{"compound": "Ni2Al", "space_group": "No. 36", "system": "at 10 GPa", "method": "HISS", "volume [Å³ per atom]": 10.9}
{"compound": "Sr3AsBr3", "space_group": "Pm-3m", "method": "HISS", "volume [Å³ per atom]": 34.8}
{"compound": "LiAg3TiSe4", "space_group": "P-43m", "method": "PBEsol+U", "volume [Å³ per atom]": 24.8}
{"compound": "Al3BAs2P2", "space_group": "Fmm2", "method": "HISS", "volume [Å³ per atom]": 18.9}
{"compound": "CdGa", "space_group": "P-6m2", "method": "PBEsol", "volume [Å³ per atom]": 20.0}
{"compound": "anti-CdI2-type tantalum hemicarbide", "method": "AM05", "volume [Å³ per atom]": 13.6, "measured": "volume = 13.77 Å³/atom (293 K, diffraction)"}
{"compound": "Hf3CO2", "space_group": "No. 71", "system": "(001) biaxial strain, ε = -2%", "method": "r2SCAN", "volume [Å³ per atom]": 11.9}
{"compound": "ordered Ga0.5Al0.5Bi", "space_group": "No. 160", "method": "r2SCAN", "volume [Å³ per atom]": 32.2}
{"compound": "ordered Sr0.5Ca1.5Mg3Ga", "space_group": "No. 160", "method": "MS-PBEl", "volume [Å³ per atom]": 27.5}
{"compound": "BaMg3O4", "space_group": "No. 221", "method": "r2SCAN", "volume [Å³ per atom]": 13.5}
{"compound": "LiSnAs", "space_group": "No. 166", "method": "r2SCAN+rVV10", "volume [Å³ per atom]": 21.9}
{"compound": "In5N4As", "space_group": "No. 44", "method": "HISS", "volume [Å³ per atom]": 17.1}
{"compound": "NiRh4Al5", "space_group": "No. 83", "method": "MACE-MPA-0 (machine-learned potential)", "volume [Å³ per atom]": 13.3}
{"compound": "BaYPd2Ga2", "space_group": "No. 164", "method": "rev-vdW-DF2", "volume [Å³ per atom]": 23.6}
{"compound": "Zn2TiGeO6", "space_group": "No. 146", "method": "HSE06", "volume [Å³ per atom]": 9.8}
{"compound": "Cd2SnO4", "space_group": "Pbam", "method": "PBEsol", "volume [Å³ per atom]": 12.6, "measured": "volume = 12.51 Å³/atom (diffraction)"}
{"compound": "ordered Ba0.5Ca0.5IrGe3", "space_group": "No. 38", "system": "at 9 GPa", "method": "HSEsol+SOC", "volume [Å³ per atom]": 18.3}
{"compound": "YScIn2N4", "space_group": "I4/mmm", "method": "LDA", "volume [Å³ per atom]": 12.4}
{"compound": "Ba2BiNbO6", "space_group": "R-3", "system": "-2% biaxial strain in the (0001) plane", "method": "PET-OMat-S (machine-learned potential)", "volume [Å³ per atom]": 16.1}
{"compound": "MoRu2Ni", "space_group": "No. 187", "system": "at 3 GPa", "method": "HSEsol", "volume [Å³ per atom]": 12.8}
{"compound": "ordered Ba0.5Ca0.5O2", "space_group": "No. 12", "method": "PBEsol", "volume [Å³ per atom]": 14.5}
{"compound": "Ta5Mo3", "space_group": "Pmm2", "method": "optB86b-vdW", "volume [Å³ per atom]": 16.9}
{"compound": "scheelite-type BaWO4", "space_group": "I41/a", "method": "optPBE-vdW", "volume [Å³ per atom]": 17.3}
{"compound": "sudovikovite (platinum diselenide)", "method": "rev-vdW-DF2", "volume [Å³ per atom]": 21.4, "measured": "volume = 20.18 Å³/atom (diffraction)"}